Calculated properties

| Crystal | Symmetry | Case | Method | Remark | Result | lab value |
|---|---|---|---|---|---|---|
| Pb2CdSn2S5 | R-3m | - | DFT-r2SCAN | - | formation energy per atom -0.57 eV/atom | - |
| PbSWO6 | P3 | - | DFT-r2SCAN | - | C33 46.45 GPa; C44 27.11 GPa; Poisson's ratio νH in the Hill approximation 0.279; longitudinal wave speed cL in a polycrystal 3.506 km s⁻¹; polycrystalline transverse sound velocity 1.941 km s⁻¹; θD^el 262.7 K | - |
| Zr3In3Al2 | P-62m | - | SevenNet-l3i5 (machine-learned potential) | doubtful: it relaxed to a cell whose proportions differ from the given one's by over 8%; without LO-TO splitting | highest optical phonon frequency at Γ 288 1/cm | - |
| Sr2SSe | R-3m | - | revPBE0 | - | computed smallest direct gap 4.561 eV | - |
| LiAlS2 | R-3m | - | AM05 | without LO-TO splitting | highest optical phonon frequency at Γ 594 1/cm | - |
| Na2Zn2GeSn | P-6m2 | - | DFT-r2SCAN | - | C44 15.84 GPa; Poisson's ratio νH in the Hill approximation 0.241; longitudinal wave speed cL in a polycrystal 3.384 km s⁻¹; polycrystalline transverse sound velocity 1.976 km s⁻¹; θD^el 235.4 K | - |
| NbOCl2Br | C2/m | - | DFT-r2SCAN | - | mean clamped-ion dielectric constant 4.431; direction-averaged n(0) 2.105 | - |
| Rb2MgICl3 | Immm | - | r²SCAN+D3(BJ)-ATM | - | mean clamped-ion dielectric constant 2.608; direction-averaged n(0) 1.615 | - |
| TiSTe | P-6m2 | - | r²SCAN+D3(BJ)+SOC | - | magnetic moment 0.00 Bohr magnetons per atom | - |
| wurtzite cadmium selenide | - | +2.25% [1-100]/[0001] shear strain | DFT-r2SCAN | without LO-TO splitting | highest optical phonon frequency at Γ 184 1/cm | - |
| Zn5S2Te3 | R3m | - | PET-OMat-S (machine-learned potential) | - | bulk modulus K 49 GPa | - |
| Ca2Cu3Sb | R-3m | at the lattice parameters of Ca2Pd3Sb | DFT-PBEsol | - | D(E) averaged from about 0.2 eV below to about 0.2 eV above EF 0.511 states/eV per atom; polarization-averaged intraband plasma energy 4.407 eV; ωp (basal plane) 3.661 eV; intraband plasma energy for polarisation parallel to the c axis 5.609 eV; product of resistivity and electron mean free path, averaged over directions 15.05 10⁻¹⁶ Ω m²; basal-plane ρλ 19.60 10⁻¹⁶ Ω m² | - |
| ZnIn2SnO6 | R3 | - | DFT-PBEsol | - | volume 12.1 A^3/atom | - |
| CrMnAl | I4mm | - | DFT-PBEsol | - | D(E) averaged from about 0.2 eV below to about 0.2 eV above EF 0.508 states/eV per atom; ⟨vF⟩ 3.266 10⁵ m/s; isotropic shear modulus μ (Hill approximation) 140.5 GPa; E_VRH 345.6 GPa; C11 407.3 GPa; C12 104.3 GPa | - |
| Ta2PtAl3 | P3m1 | - | DFT-PBEsol | - | D(E) averaged from about 0.2 eV below to about 0.2 eV above EF 0.720 states/eV per atom | - |
| Sr3Fe2O5 | Immm | at a pressure of 4 GPa | SevenNet-l3i5 (machine-learned potential) | without LO-TO splitting | highest optical phonon frequency at Γ 484 1/cm | - |
| Ba2TaO4 | I4/mmm | at a pressure of 4 GPa | DFT-r2SCAN | - | D(E) averaged from about 0.2 eV below to about 0.2 eV above EF 0.290 states/eV per atom | - |
| CdZn2SeTeS | Cm | - | DFT-PBEsol | - | volume 24.8 A^3/atom | - |
| Sc4Zr2ZnGaC2 | I4/mmm | - | r²SCAN+SOC | doubtful: the cell and its end members may not have kept one structure | energy relative to the composition-weighted average of Sc2ZrGaC and Sc2ZrZnC in their P4/mmm forms -13.83 meV/atom | - |
| TiMo3 | P4/mmm | - | DFT (LDA) | - | D(E) averaged from about 0.2 eV below to about 0.2 eV above EF 0.748 states/eV per atom; ⟨vF⟩ 5.900 10⁵ m/s | - |
| HfPbS3Te | P3m1 | - | PET-MAD-S 1.6 (machine-learned potential) | doubtful: it includes the strain energy of another functional's geometry | formation energy per atom -0.93 eV/atom | - |
| Sc3BC3 | P4/mmm | - | HISS | - | computed energy gap 0.00 eV | - |
| LiTaIrAl | F-43m | under biaxial strain of +3% in the (001) plane | DFT-r2SCAN | - | strain energy per atom 21.89 meV/atom; average of the two in-plane principal stresses (tension taken as positive) 7.972 GPa | - |
| Rb3GaF6 | P-1 | - | MS0 | doubtful: it includes the strain energy of another functional's geometry | formation energy per atom -2.84 eV/atom | - |
| CaFe2O4-type strontium indate | - | uniaxial strain ε = +1.2% along [001] | DFT-r2SCAN | - | minimum optical phonon frequency ω_min at the Γ point (imaginary modes negative) 70.54 1/cm; mean clamped-ion dielectric constant 4.190; direction-averaged n(0) 2.047 | - |
| BaIn2Ga2 | I4/mmm | - | r²SCAN+D3(BJ) | - | D(E) averaged from about 0.2 eV below to about 0.2 eV above EF 0.214 states/eV per atom | - |
| GaAl3N4 | P-43m | under biaxial strain of -1.5% in the (111) plane | DFT-HSE06 | - | computed smallest direct gap 4.608 eV | Al0.75Ga0.25N (alloy, wurtzite, P63mc): band gap = 5.25 eV (film, 300 K, deep-UV photoluminescence) |
| IrAsTe | P2_13 | - | DFT-r2SCAN | - | unit cell dimension a 6.204 Å; ρ_calc 10.98 g/cc; mean nearest-neighbour distance 2.551 Å; average distance d_avg from Te to the 4 nearest atoms 2.637 Å | IrAsTe (pyrite-type derivative): density = 11.19 g/cm³ (298 K, X-ray density) |
| Au5Cu | P4/mmm | - | EAM (force field) | - | volume 16.1 A^3/atom | - |
| MgZn5Te6 | P3m1 | under biaxial strain of -1.6% in the (10-10) plane | DFT-r2SCAN | - | c 21.13 Å; ρ_calc 5.360 g/cc; mean nearest-neighbour distance 2.634 Å; shortest Zn–X distance (X in the first shell) 2.620 Å; distance from zinc to the furthest atom in its first coordination sphere 2.661 Å; εzz (z normal to the (10-10) plane) 1.273 % | - |
| HfZr2NbN4 | P3m1 | - | r²SCAN+SOC | - | volume 11.6 A^3/atom | - |
| CaHg2Zn2S5 | R3m | - | mBJ | - | computed smallest direct gap 1.915 eV | - |